Computed values

Measurements on Pd2In (Pnma) find a formation enthalpy of -181.2 kJ/mol (powder, 320 K, liquid-tin solution calorimetry). Pd2In (Pnma) was studied in PBEsol, where its ΔEf equals -0.53 eV atom⁻¹. The (010) face of monoclinic Pb4SnS5 (C2/m, No. 12) (d_slab = 6.2 Å) was studied in r2SCAN, where its E_vac − EF equals 3.80 eV.